| Formula | Space group | System | Theory | Remark | E_vac − E_CBM [eV] | observed |
|---|---|---|---|---|---|---|
| 6H-I₂Pb | P3m1 | isolated sheet, 1-layer slab | rev-vdW-DF2 | - | 3.98 | - |
| Bi₂Sb₄SeTe₈ | C2/m | isolated sheet, 1-layer slab | HSE06+D3(BJ) | - | 4.24 | - |
| N₃NbSr₂ | C2/c | (001) slab, t_film = 6.2 Å | r²SCAN+SOC | - | 1.96 | - |
| Na₂PS₄Tl | I-42m | (100) slab, t_film = 14.1 Å | DFT (LDA) | - | 3.56 | - |
| AuCsSSe₂ | C2/c | (001) slab, t_film = 10.6 Å | DFT-PBEsol | - | 3.38 | - |
| GaHgITe | P3m1 | isolated sheet, layer count 2 | HSE06+D3 | doubtful | 3.63 | - |
| N₂ScY | I4₁/amd | (110) slab, t_film = 13.3 Å | AM05 | - | 2.25 | - |
| Mg₃SeTe₂ | Cc | (010) slab, t_film = 13.3 Å | DFT-PBEsol | - | 3.47 | - |
| AlBN₂ | P-4m2 | (100) slab, t_film = 4.2 Å | DFT (LDA) | - | 4.70 | - |
| MoTe₂ | P-6m2 | isolated sheet, 1-layer slab | revTPSS | - | 3.88 | MoTe2 (P63/mmc): electron affinity 4.14 eV (film, 5.6 nm, UPS valence edge combined with the Tauc gap) |
| Cl₆LaNa₃ | R-3 | (11-20) slab, t_film = 14.0 Å | HLE17 | - | 6.64 | - |
| BaNiO₃ | P6₃mc | (11-20) slab, t_film = 5.6 Å | HSE12 | - | 2.90 | - |